[HSE06] Pt₄Ag (R-3m), (10-11) surface plane, 4.8 Å slab: DOS within ~0.2 eV of EF = 0.768 states/eV per atom
[r2SCAN] MoRuGe4 (P21/m), (100) surface, 6.3 Å film: DOS within ~0.2 eV of EF = 0.631 states/eV per atom
[HSE06] Au₃Ag₂ (P4/m), (110) surface plane, 4.5 Å slab: DOS within ~0.2 eV of EF = 0.180 states/eV per atom
[r2SCAN] Cr₈C₅P₃ (C2) (remark: doubtful: the cell and its end members may not have kept one structure): enthalpy of mixing ΔH_mix from the Cmcm end members CrP and CrC = 141.2 meV per atom
[r2SCAN] Ba₂Zn₂PAsO (Cm) (remark: doubtful): directional harmonic mean hole mass ⟨1/mh*⟩⁻¹ = 0.504 m0
[r2SCAN] Ag₃GeS₄ (Pmn2₁), (110) surface plane, 10.2 Å slab: avg. NN distance rNN = 2.326 Å, z_max − z_min of the slab's atomic positions = 9.533 Å, smallest interatomic separation = 2.219 Å
[HSE06] BaCaCuBiO₅ (P4mm): DOS within ~0.4 eV of EF = 0.095 states/eV per atom, near-EF spin polarization = -36.11 %, maximum atom-resolved spin moment = 0.718 μB
[HISS] Al₂V₂O₇ (C2/c), (001) surface plane, 14.5 Å slab: calculated Eg = 2.91 eV
[r²SCAN+D3(BJ)] SrPd₂InSi (P4/nmm), neutral Sr monovacancy (VSr), 30-atom supercell, elemental reference states: ΔEf = 3.66 eV
[r2SCAN] LiGaSe₂ (P-4m2): average volume per atom = 23.0 A^3/atom; vs measured: LiGaSe2 (Pna21): volume 22.98 Å³/atom (diffraction)
[PET-OMat-S (machine-learned potential)] Ni₈B₃C (P422): enthalpy of formation = -0.09 eV per atom
[MACE-MPA-0 (machine-learned potential)] SrNi₂Ge (P6₃/mmc), neutral Ge-on-Ni antisite (GeNi), 32-atom supercell, elemental reference states: ΔEf = 0.05 eV
[PBEsol] Au₃SbBi₂ (Cmcm), (100) surface plane, 20.4 Å slab: DOS within ~0.2 eV of EF = 0.447 states/eV per atom
[r2SCAN] Hf2S (P-3m1), (11-20) surface, 10.3 Å film: avg. NN distance rNN = 2.555 Å, z_max − z_min of the slab's atomic positions = 9.063 Å, smallest interatomic separation = 2.507 Å
[r²SCAN+rVV10] CaGeO3 perovskite (Pnma), (100) surface, 8.0 Å film: calculated direct band gap = 2.510 eV
[r²SCAN+D3(BJ)-ATM] ordered In₀.₈₇₅Ga₀.₁₂₅Se (Cm), 2D sheet, 1-layer-thick film: calculated Eg = 2.01 eV
[LDA] BaTiO3 (Amm2), Cs substituting for Ba, 1 in 8 (remark: doubtful): total magnetization of the cell = 0.332 μB, maximum atom-resolved spin moment = 0.021 μB
[r2SCAN] NbRhSi (Pnma), Co substitutional on Rh (CoRh), 1 out of 8: lattice parameter along the a axis = 6.388 Å, cell parameter along the b axis = 3.735 Å, lattice constant c = 7.273 Å, mean dopant-site bond length (CN = 4) = 2.348 Å, volume change per atom = -1.159 %
[PBEsol] PdS (P-3m1), P substitutional on S (PS), doped at 1 in 18, biaxially strained by +2% in the (0001) plane: lattice parameter along the a axis = 3.658 Å, lattice constant c = 5.539 Å, mean dopant-site bond length (CN = 6) = 2.333 Å, volume change per atom = 0.075 %
[r²SCAN+D3(BJ)] Cd₄Zn₃Te₇ (Imm2), Sb substitutional on Cd (SbCd) (site 4 of 4), 1 out of 8: total magnetization of the cell = 1 μB, maximum atom-resolved spin moment = 0.367 μB
[OFR2] Ga6AlAs6Sb (R3m), neutral As vacancy (site 5 of 6), 42-atom cell, from the pure elements (remark: doubtful: it includes the strain energy of another functional's geometry): ΔEf = 3.48 eV
[HSE06] Mn₃Ge (Fm-3m): DOS within ~0.4 eV of EF = 0.541 states/eV per atom, near-EF spin polarization = -67.89 %, maximum atom-resolved spin moment = 4.268 μB; vs measured: Mn3Ge (D0_19, P63/mmc): ordered moment 2.4 μB (for Mn, 77 K, composition Mn3.4Ge)
[r2SCAN] RbGaSbH (P3m1), Si substitutional on Sb (SiSb), 1 out of 9: lattice parameter along the a axis = 4.339 Å, lattice constant c = 6.379 Å, mean dopant-site bond length (CN = 3) = 2.468 Å, volume change per atom = -1.313 %
[r²SCAN+rVV10] RhSbS (P2₁3), (001) surface plane, 12.0 Å slab: calculated Eg = 0.41 eV